Lattice constant c, by material and method

YGe2 (I41/amd)
- calculated, r²SCAN: 16.48 Å
- expt.: 13.669 Å (ThSi2 type, powder X-ray diffraction)
- expt.: 13.68 Å (ThSi2 type)

YRh4B4 (P42/nmc)
- calculated, r²SCAN: 7.415 Å
- expt.: 7.403 Å (diffraction)
- expt.: 7.402 Å (single crystal, 293 K, single-crystal X-ray diffraction)

Mg3Cd (P63/mmc)
- calculated, revPBE+D3: 4.904 Å
- calculated, r²SCAN: 5.037 Å
- calculated, LDA: 4.882 Å
- expt.: 5.08 Å (hexagonal)
- expt.: 5.07 Å (D0_19, phase below 160 °C)

LaPt2B2C (I4/mmm)
- calculated, r²SCAN: 10.76 Å
- calculated, PBE: 10.76 Å
- calculated, PBEsol: 10.69 Å
- expt.: 10.705 Å

NaInS2 (R-3m)
- calculated, r²SCAN: 19.86 Å
- calculated, PBE: 20.11 Å
- calculated, PBEsol: 19.89 Å
- expt.: 19.89 Å (α-NaFeO2 type, X-ray diffraction)

epsilon-Ti2N (P42/mnm)
- calculated, PBEsol: 3.003 Å
- calculated, r²SCAN: 3.023 Å
- calculated, PBE: 3.034 Å
- expt.: 3.03 Å (ε, tetragonal)
- expt.: 3.034 Å (database)
- expt.: 3.034 Å (rutile)
- expt.: 3.036 Å (anti-rutile type, 298 K)

2H-NbSe2 (P63/mmc)
- calculated, rVV10: 12.97 Å
- calculated, r2SCAN+rVV10: 12.98 Å
- calculated, r2SCAN+D3(BJ): 12.9 Å
- expt.: 12.554 Å (powder X-ray diffraction)

LuRbO2 (R-3m)
- calculated, PBE: 19.63 Å
- calculated, HSE06: 21.84 Å
- calculated, PBEsol: 19.31 Å
- expt.: 19.15 Å (α-NaFeO2 type)
- expt.: 19.1 Å (α-NaFeO2 type)

BiB2O4F (P32)
- calculated, HSE06: 6.459 Å
- expt.: 6.469 Å (diffraction)

HgCoC4N4S4 (I-4)
- calculated, r²SCAN: 4.588 Å
- expt.: 4.382 Å (tetragonal)
- expt.: 4.379 Å (X-ray diffraction)
- expt.: 4.38 Å

MgSc2Ga2 (P4/mbm)
- calculated, r²SCAN: 3.843 Å
- calculated, PBEsol: 3.726 Å
- expt.: 3.917 Å (293 K, diffraction)

La6UO12 (R-3)
- calculated, PBEsol: 9.909 Å
- calculated, r²SCAN: 9.993 Å
- expt.: 9.982 Å (diffraction)